Computed values

Compound & Symmetry & Case & Method & Remark & Result & measured \\
\hline
orthorhombic IrGe & Pnma & - & HISS+SOC & - & DOS within ~0.4 eV of EF 0.396 states/eV per atom & - \\
MoCoNi2 & P4/mmm & - & rSCAN & - & DOS within ~0.4 eV of EF 1.244 states/eV per atom & - \\
triclinic ZnSnGePBi & P1 & - & BLYP & - & DOS within ~0.4 eV of EF 0.206 states/eV per atom & - \\
tetragonal La2Au8InAg & P-4m2 & (2+2) SL & DFT-PBEsol & - & DOS within ~0.4 eV of EF 0.426 states/eV per atom & - \\
CoTeS & Pmn21 & - & DFT-HSE06 & - & DOS within ~0.4 eV of EF 0.172 states/eV per atom; spin polarization near the Fermi level 99.74 %; largest single-site spin moment (m_max) 1.356 μ_B & - \\
tetragonal ScTiGa & P4/nmm & - & DFT (LDA) & - & DOS within ~0.4 eV of EF 1.210 states/eV per atom; largest single-site spin moment (m_max) 0.041 μ_B & - \\
SrMgNiPdSi2 & P2/m & 1 + 1 superlattice & DFT-HSE06 & - & DOS within ~0.4 eV of EF 0.318 states/eV per atom & - \\
monoclinic Sn2CdGeSeSTe2 & Pm & (1+1) SL & mTASK & - & DOS within ~0.4 eV of EF 0.116 states/eV per atom & - \\
WMoRuRh & P4/mmm & 2 + 2 superlattice & DFT-PBEsol & - & DOS within ~0.4 eV of EF 0.795 states/eV per atom & - \\
NbWC2 & Pmc21 & 2 + 2 superlattice & mBEEF & - & DOS within ~0.4 eV of EF 0.537 states/eV per atom & - \\
tetragonal Mg2TiVIr2Zn2 & P-4m2 & (1+1) SL & DFT-r2SCAN & - & DOS within ~0.4 eV of EF 0.557 states/eV per atom & - \\
tetragonal Ga2SnBi2 & I4/mmm & - & DFT-HSE06 & - & DOS within ~0.4 eV of EF 0.402 states/eV per atom & - \\
orthorhombic BaPt2CuAgAu & Cccm & (1+1) SL & DFT-r2SCAN & - & DOS within ~0.4 eV of EF 0.355 states/eV per atom & - \\
cubic Zr6CdIn & Pm-3 & (1+1) SL & v2-sregTM & doubtful: the average over energy may be far from the value at the Fermi level itself, and can even change the other way & DOS within ~0.4 eV of EF 0.985 states/eV per atom & - \\
rhombohedral MgHf2 & R-3m & - & PBEsol+SOC & - & DOS within ~0.4 eV of EF 0.696 states/eV per atom & - \\
orthorhombic Y6HfTiO2 & Pmma & (2+2) SL & DFT-PBEsol & - & DOS within ~0.4 eV of EF 1.160 states/eV per atom & - \\
HfTiPd6 & P4/mmm & 2 + 2 superlattice & DFT-PBEsol & - & DOS within ~0.4 eV of EF 0.663 states/eV per atom & - \\
tetragonal FeCo2Pt2Pd3 & P4/nmm & (2+2) SL & DFT (LDA) & - & DOS within ~0.4 eV of EF 1.116 states/eV per atom; spin polarization near the Fermi level -30.00 %; largest single-site spin moment (m_max) 2.956 μ_B & - \\
monoclinic CaAu2Sn2 & C2/m & - & DFT-HSE06 & - & DOS within ~0.4 eV of EF 0.306 states/eV per atom & - \\
TaNbPt & Fmmm & - & DFT-PBEsol & - & DOS within ~0.4 eV of EF 0.831 states/eV per atom & - \\
tetragonal CoNi3Ge2 & P4mm & - & DFT-PBEsol & - & DOS within ~0.4 eV of EF 0.792 states/eV per atom & - \\
hexagonal Pd2Te & P63/mmc & - & DFT-PBEsol & - & DOS within ~0.4 eV of EF 0.520 states/eV per atom & - \\
MnP-type ZrTe & Pnma & - & r2SCAN-L & - & DOS within ~0.4 eV of EF 0.488 states/eV per atom & - \\
tetragonal WIr2Ga & P4/mmm & - & BLYP & - & DOS within ~0.4 eV of EF 0.398 states/eV per atom & - \\
HfCoB3 & Cmcm & - & DFT-r2SCAN & - & DOS within ~0.4 eV of EF 0.205 states/eV per atom & - \\
orthorhombic Sr2LiAgIn4Sn2 & Aem2 & (2+2) SL & TASK & - & DOS within ~0.4 eV of EF 0.179 states/eV per atom & - \\
orthorhombic Mn2Cu5Ni5 & Pmc21 & (2+2) SL & DFT-HSE06 & - & DOS within ~0.4 eV of EF 0.258 states/eV per atom; spin polarization near the Fermi level -6.99 %; largest single-site spin moment (m_max) 4.079 μ_B & - \\
monoclinic Hf2ZrTiC2Si2 & Pm & (1+1) SL & DFT-PBEsol & - & DOS within ~0.4 eV of EF 0.359 states/eV per atom & - \\
trigonal TiGaRuIr & P3m1 & (3+3) SL & DFT-PBEsol & - & DOS within ~0.4 eV of EF 0.328 states/eV per atom; Hill-averaged shear modulus GH 112.8 GPa; modulus of elasticity (Hill average) 292.9 GPa; isotropic Poisson ratio (VRH) 0.298; polycrystalline P-wave velocity 5.660 km/s; transverse elastic wave velocity in the polycrystal 3.033 km/s & - \\
tetragonal CoNi & P4/mmm & (3+3) SL & PBEsol+SOC & - & DOS within ~0.4 eV of EF 1.251 states/eV per atom; largest single-site spin moment (m_max) 1.631 μ_B; largest single-atom μ_orb (magnitude) 0.070 μ_B & CoNi (alloy, Fm-3m): ordered moment = 1.8 μB (for Co, neutron diffuse scattering) \\
tetragonal YNi2SiGe & P4/nmm & (1+1) SL & DFT (LDA) & - & DOS within ~0.4 eV of EF 0.534 states/eV per atom & - \\
orthorhombic OsAl2 & Pnma & - & DFT-r2SCAN & - & DOS within ~0.4 eV of EF 0.327 states/eV per atom & - \\